DFT results

- layered LiVO2 [R-3m]: rev-vdW-DF2 (remark: in its own antiferromagnetic order) total magnetic moment per atom 0.00 Bohr magnetons per atom
- P-phase NaNbO3 [Pbcm], on the r2SCAN structure: G0W0 from HSE06 calculated energy band gap 4.56 eV [measured: band gap 3.26 eV]
- cubic GaV₄S₈: optB86b-vdW length of lattice vector a 9.607 Å [measured: a = 9.661 Å (diffraction)]
- wolframite InNbO₄: PBE0 aggregate shear modulus 69.9 GPa, E (polycrystalline average) 186 GPa, polycrystalline Poisson's ratio ν 0.334, C11 277 GPa, C12 152 GPa, C13 158 GPa
- La5Si3 [I4/mcm]: revPBE+D3 length of lattice vector a 7.892 Å, length of lattice vector c 13.486 Å [measured: a = 7.95 Å]
- malayaite (CaSnSiO₅): r2SCAN0 volume 12.1 Å^3/atom [measured: volume 12.17 Å³/atom (diffraction)]
- tetragonal Na₃WO₄Cl [P4/nmm, #129]: SCAN formation enthalpy -2.29 eV atom⁻¹
- δ-NbN: PBE incompressibility 310 GPa [measured: bulk modulus 292 GPa (single crystal, from measured single-crystal elastic constants)]